With r²SCAN, we obtain for Mo₅Pt₂Ti in #115 a density of 12.27 g/cm3, an average distance from each atom to its closest neighbor of 2.541 angstrom, a lattice parameter a of 4.984 angstrom, a unit-cell edge length c of 5.001 angstrom and an average distance from the Ti site to its 14 nearest neighbors of 2.899 angstrom. With GGA-PBEsol, we obtain for AlGeHPb in #156 a density of 6.980 g/cm3, an average distance from each atom to its closest neighbor of 2.113 angstrom, a lattice parameter a of 4.219 angstrom, a unit-cell edge length c of 4.750 angstrom and an average distance from the Pb site to its 3 nearest neighbors of 2.477 angstrom. With GGA-PBEsol, we obtain for O₈ScTa₂Y in #3 a density of 7.148 g/cm3, an average distance from each atom to its closest neighbor of 1.965 angstrom, a lattice parameter a of 4.961 angstrom, a unit-cell parameter b of 5.652 angstrom, a unit-cell edge length c of 5.178 angstrom and an interaxial angle β in the conventional cell of 93.41 degrees. With r²SCAN, we obtain for AgNZn in #216 a density of 7.745 g/cm3, an average distance from each atom to its closest neighbor of 2.354 angstrom, a lattice parameter a of 5.436 angstrom and an average distance from the Ag site to its 4 nearest neighbors of 2.354 angstrom. Calculations on AlB3As4 in P-43m with GGA-PBEsol yield a density of 4.695 g/cm3, an average distance from each atom to its closest neighbor of 2.156 angstrom, a lattice parameter a of 5.026 angstrom, an average distance from Al to its 4 nearest neighbors of 2.323 angstrom and an average distance from B to its 4 nearest neighbors of 2.132 angstrom. Calculations on AgLi in #141 with GGA-PBEsol yield a density of 6.146 g/cm3, a lattice parameter a of 3.913 angstrom, a unit-cell edge length c of 8.102 angstrom and an average distance from the Li site to its 12 nearest neighbors of 2.800 angstrom. Measurements on it find a = 3.961, c = 8.283 Å (powder diffraction). Measurements on AgLi (CsCl type, Pm-3m) find a density of 5.99 g/cm³. Calculations on cubic Laves phase Rh₂Y with GGA-PBEsol yield a density of 9.492 g/cm3, an average distance from each atom to its closest neighbor of 2.783 angstrom, a lattice parameter a of 7.444 angstrom and an average distance from the Rh site to its 6 nearest neighbors of 2.632 angstrom. As measured, it has a = 7.489 Å (C15 (MgCu2 type)). Calculations on LaNi in Cmcm with GGA-PBEsol yield a density of 7.567 g/cm3, an average distance from each atom to its closest neighbor of 2.798 angstrom, a lattice parameter a of 3.792 angstrom, a unit-cell parameter b of 10.69 angstrom, a unit-cell edge length c of 4.279 angstrom and an average distance from the La site to its 7 nearest neighbors of 2.956 angstrom. Experiment gives it a = 3.907, b = 10.81, c = 4.396 Å (on the paper's own axes). Calculations on LiNa₅S₃ in #44 with GGA-PBEsol yield a density of 1.851 g/cm3, an average distance from each atom to its closest neighbor of 2.689 angstrom, a lattice parameter a of 4.541 angstrom, a unit-cell parameter b of 13.48 angstrom, a unit-cell edge length c of 6.390 angstrom and an average distance from Li to its 4 nearest neighbors of 2.682 angstrom. Calculations on AlNi in #166 with GGA-PBEsol yield a density of 5.837 g/cm3, an average distance from each atom to its closest neighbor of 2.482 angstrom, a lattice parameter a of 2.699 angstrom, a unit-cell edge length c of 11.59 angstrom and an average distance from the Ni site to its 12 nearest neighbors of 2.591 angstrom. In the lab, AlNi (Pm-3m) shows a density of 5.9 g/cm³ (298 K). Calculations on N₂Ti₂WZr in #38 with r²SCAN yield a density of 8.451 g/cm3, an average distance from each atom to its closest neighbor of 2.071 angstrom, a lattice parameter a of 3.088 angstrom, a unit-cell parameter b of 6.943 angstrom, a unit-cell edge length c of 7.309 angstrom and an average distance from the W site to its 3 nearest neighbors of 2.103 angstrom. With GGA-PBEsol, we obtain for HfN₄V₂Zr in #65 (remark: not the ground state) a density of 8.633 g/cm3, an average distance from each atom to its closest neighbor of 2.167 angstrom, a lattice parameter a of 6.156 angstrom, a unit-cell parameter b of 8.701 angstrom, a unit-cell edge length c of 3.071 angstrom and an average distance from the V site to its 6 nearest neighbors of 2.175 angstrom. With GGA-PBEsol, we obtain for Al₅NbTi₂ in #123 a density of 4.265 g/cm3, an average distance from each atom to its closest neighbor of 2.763 angstrom, a lattice parameter a of 3.908 angstrom, a unit-cell edge length c of 8.249 angstrom and an average distance from the Nb site to its 12 nearest neighbors of 2.811 angstrom. With GGA-PBEsol, we obtain for Li₄SSe in #166 (superlattice period 1 + 1) a density of 2.360 g/cm3, an average distance from each atom to its closest neighbor of 2.478 angstrom, a lattice parameter a of 4.104 angstrom, a unit-cell edge length c of 20.09 angstrom, an average distance from S to its 8 nearest neighbors of 2.482 angstrom and an average distance from Se to its 8 nearest neighbors of 2.543 angstrom. With GGA-PBEsol, we obtain for C₂SnTi in #115 a density of 5.483 g/cm3, an average distance from each atom to its closest neighbor of 2.079 angstrom, a lattice parameter a of 3.461 angstrom, a unit-cell edge length c of 4.818 angstrom and an average distance from the Sn site to its 4 nearest neighbors of 2.173 angstrom. With GGA-PBEsol, we obtain for B2 AuLu in #221 a density of 14.69 g/cm3, an average distance from each atom to its closest neighbor of 3.011 angstrom, a lattice parameter a of 3.477 angstrom and an average distance from the Lu site to its 8 nearest neighbors of 3.011 angstrom. Experiment gives AuLu (Pm-3m) a = 3.495 Å (diffraction). Calculations on MgCdSe2 in R3m with GGA-PBEsol yield a density of 4.502 g/cm3, an average distance from each atom to its closest neighbor of 2.588 angstrom, a lattice parameter a of 4.259 angstrom, a unit-cell edge length c of 20.76 angstrom and an average distance from the Se site to its 4 nearest neighbors of 2.604 angstrom. Calculations on FI₃Na₄ in #221 with GGA-PBEsol yield a density of 3.456 g/cm3, an average distance from each atom to its closest neighbor of 3.091 angstrom, a lattice parameter a of 6.182 angstrom, an average distance from I to its 6 nearest neighbors of 3.091 angstrom and an average distance from F to its 6 nearest neighbors of 3.091 angstrom. Calculations on CInNb₂ MAX phase in #194 with GGA-PBEsol yield a density of 8.380 g/cm3, an average distance from each atom to its closest neighbor of 2.384 angstrom, a lattice parameter a of 3.162 angstrom, a unit-cell edge length c of 14.31 angstrom and an average distance from the In site to its 12 nearest neighbors of 3.087 angstrom. In experiments on it, the density is 8.3 g/cm³ (theoretical density from lattice parameters) and a = 3.17 Å (MAX phase). Calculations on N₂TiZr in #129 (superlattice period 2 + 2) with GGA-PBEsol yield a density of 6.498 g/cm3, an average distance from each atom to its closest neighbor of 2.113 angstrom, a lattice parameter a of 3.123 angstrom, a unit-cell edge length c of 8.756 angstrom, an average distance from Zr to its 6 nearest neighbors of 2.225 angstrom and an average distance from Ti to its 6 nearest neighbors of 2.179 angstrom. With GGA-PBEsol, we obtain for LaSn₆Y in #225 a density of 7.563 g/cm3, an average distance from each atom to its closest neighbor of 3.317 angstrom, a lattice parameter a of 9.381 angstrom, an average distance from La to its 12 nearest neighbors of 3.317 angstrom and an average distance from Y to its 12 nearest neighbors of 3.317 angstrom. With GGA-PBEsol, we obtain for cubic BiK₃ in #225 a density of 3.467 g/cm3, an average distance from each atom to its closest neighbor of 3.702 angstrom, a lattice parameter a of 8.551 angstrom and an average distance from the Bi site to its 8 nearest neighbors of 3.702 angstrom. Measurements on it find a = 8.805 Å (BiF3 type, high-temperature phase, above 673 K). Measurements on BiK3 (hexagonal, P63/mmc) find a density of 2.98 g/cm³ (calculated (X-ray) density). Calculations on Au with GGA-PBEsol yield a density of 19.22 g/cm3, an average distance from each atom to its closest neighbor of 2.887 angstrom, a lattice parameter a of 4.083 angstrom and an average distance from the Au site to its 12 nearest neighbors of 2.887 angstrom. In the lab, it shows a density of 19.3 g/cm³ (native gold) and a = 4.07 Å (fcc, 298 K). With r²SCAN, we obtain for HgNa₂S₂ in #139 a density of 4.005 g/cm3, an average distance from each atom to its closest neighbor of 2.535 angstrom, a lattice parameter a of 4.053 angstrom, a unit-cell edge length c of 15.68 angstrom and a mean first-shell distance at the S site of 2.317 angstrom. With GGA-PBEsol, we obtain for O₃TeZn₄ in #215 a density of 6.036 g/cm3, an average distance from each atom to its closest neighbor of 2.103 angstrom, a lattice parameter a of 4.936 angstrom, an average distance from Te to its 4 nearest neighbors of 2.460 angstrom and an average distance from O to its 4 nearest neighbors of 2.052 angstrom. Calculations on rock-salt YSe in Fm-3m (-1% biaxial strain in the (001) plane) with GGA-PBEsol yield a density of 6.170 g/cm3, an average distance from each atom to its closest neighbor of 2.816 angstrom, a min. Se–1NN distance of 2.816 angstrom, a largest Se–ligand distance in the first coordination shell of 2.849 angstrom and an ε⊥ (normal to the (001) plane) of 0.145 %. With GGA-PBEsol, we obtain for KO₂Tl in #166 a density of 7.361 g/cm3, an average distance from each atom to its closest neighbor of 2.416 angstrom, a lattice parameter a of 3.445 angstrom, a unit-cell edge length c of 18.14 angstrom and an average distance from the K site to its 6 nearest neighbors of 2.700 angstrom. In experiments on it, a = 3.427 Å (CsCl2I type). Calculations on AlInP₂ in #156 with GGA-PBEsol yield a density of 3.709 g/cm3, an average distance from each atom to its closest neighbor of 2.412 angstrom, a lattice parameter a of 3.999 angstrom, a unit-cell edge length c of 6.585 angstrom and an average distance from the P site to its 4 nearest neighbors of 2.458 angstrom. Calculations on CsCl-type RuSi (+1.5% [110] uniaxial strain) with GGA-PBEsol yield a density of 8.668 g/cm3, an average distance from each atom to its closest neighbor of 2.503 angstrom, a min. Si–1NN distance of 2.503 angstrom, a largest Si–ligand distance in the first coordination shell of 2.544 angstrom and an average transverse strain of -0.520 %. Experiment gives unstrained RuSi (β, B2, Pm-3m) a density of 8.5 g/cm³. With GGA-PBEsol, we obtain for AsPY₂ in #123 a density of 5.148 g/cm3, an average distance from each atom to its closest neighbor of 2.839 angstrom, an average distance from As to its 6 nearest neighbors of 2.839 angstrom and an average distance from P to its 6 nearest neighbors of 2.839 angstrom. With GGA-PBEsol, we obtain for zinc-blende BN (-1.2% [110] uniaxial strain) a density of 3.553 g/cm3, an average distance from each atom to its closest neighbor of 1.551 angstrom, a min. B–1NN distance of 1.551 angstrom, a largest B–ligand distance in the first coordination shell of 1.561 angstrom and an average transverse strain of 0.133 %. When unstrained BN (cubic, zincblende, F-43m) is measured, the density is 3.48 g/cm³ (theoretical density). With GGA-PBEsol, we obtain for B33 NiTi a density of 6.661 g/cm3, an average distance from each atom to its closest neighbor of 2.511 angstrom, a lattice parameter a of 2.880 angstrom, a unit-cell parameter b of 9.294 angstrom, a unit-cell edge length c of 3.970 angstrom and an average distance from the Ti site to its 7 nearest neighbors of 2.528 angstrom. As measured, NiTi (phase not stated) has a density of 6.5 g/cm³ (296 K, Nitinol 55, 55 wt% Ni).